DFT results

1. Ag₂PSe₄ (I4̄2m): r2SCAN+rVV10+SOC E_f -0.05 eV per atom
2. Cs₃H₂F (Immm), pressure: 1.5 GPa: r²SCAN (remark: without LO-TO splitting) top zone-centre optical mode 683 cm⁻¹
3. Al₇P₅Sb₂ (R3m): PBEsol E_f -0.38 eV per atom
4. WMoN (P4/nmm): r²SCAN mass density 13.62 g/cm3, mean NN distance 2.147 Å, lattice parameter a 3.031 Å, cell parameter along the c axis 7.798 Å, average of the 5 shortest interatomic distances from the W site 2.184 Å
5. In₂Sr₂O₂Te₃ (C2/m): SevenNet-l3i5 (machine-learned potential) lowest zone-center optical phonon frequency (negative if imaginary) 17.67 cm⁻¹
6. ordered Mg₀.₅Hg₀.₅S (I4̄2d): vdW-DF3-opt1 theoretical bandgap energy 1.18 eV
7. Sn₃RhCa (I4mm): PET-OMAD-S (machine-learned potential) (remark: without LO-TO splitting) top zone-centre optical mode 231 cm⁻¹
8. ZnAgPdBa (R3m): PBEsol elastic constant C13 28.05 GPa, elastic constant C33 72.44 GPa, elastic constant C44 14.98 GPa, ħω_p (directional average) 4.496 eV, free-carrier plasma energy in the ab plane 5.117 eV, free-carrier plasma energy in the c direction 2.874 eV
9. SnZr₂C MAX phase: AM05 density of states within about 0.2 eV of the Fermi energy 0.393 states/eV per atom
10. Zn₂Be₂CdSe₅ (R3m): SevenNet-l3i5 (machine-learned potential) Voigt–Reuss–Hill shear modulus 23.06 GPa, Hill-averaged Young's modulus 61.00 GPa, elastic constant C11 86.03 GPa, elastic constant C12 38.93 GPa, elastic constant C13 36.88 GPa, elastic constant C33 124.2 GPa
11. GaAl₃YSr (R3m): SevenNet-l3i5 (machine-learned potential) polycrystalline transverse sound velocity 2.390 km/s, elastic-constant Debye temperature TD 286.4 K
12. TaVPd2 (P4mm): PBEsol (remark: without LO-TO splitting) top zone-centre optical mode 257 cm⁻¹
13. SnPdAg (R3̄m): PET-OMAD-S (machine-learned potential) volume per atom 19.8 Å^3/atom
14. ZnGeO₃ (Amm2), uniaxially strained by +3% along [010], zero transverse strain: PBEsol energy relative to the unstrained structure 8.690 meV per atom, σ (uniaxial, tension positive) 7.052 GPa
15. MgCd2Zn2O5 (Imm2): r²SCAN lowest zone-center optical phonon frequency (negative if imaginary) 48.36 cm⁻¹
16. HgLu (Pm3̄m), at the lattice parameters of LiHg: PBEsol density of states within about 0.2 eV of the Fermi energy 0.910 states/eV per atom, ⟨vF⟩ 4.359 10⁵ m/s
17. AgCNS (Pnnm), -1.5% biaxial strain in the (001) plane: r²SCAN theoretical bandgap energy 2.69 eV [experimental value: AgCNS (C2/c): band gap 3.4 eV (powder, nanostructure, diffuse reflectance)]
18. AgMgTe₂ (Amm2): PET-MAD-S 1.6 (machine-learned potential) lowest zone-center optical phonon frequency (negative if imaginary) 51.78 cm⁻¹
19. InLaO₃ (R3̄c): r²SCAN E_f -2.76 eV per atom
20. NbYO₄ (P2/c): LDA effective mass of electrons 1.81 mₑ
21. ZrHf₂Te₃S₂Se (Cm): optB88-vdW E_f -1.31 eV per atom
22. Zn₂SrBaSi₂ (P3̄m1): r²SCAN lowest zone-center optical phonon frequency (negative if imaginary) 77.27 cm⁻¹
23. Fe2Co (P-3m1): HSE06 volume per atom 11.8 Å^3/atom
24. CrCuO₂ (Cmcm), uniaxial strain ∥ [100]: -3%: HSE06 theoretical bandgap energy 3.21 eV [experimental value: unstrained CrCuO2 (R-3m): band gap 3.2 eV]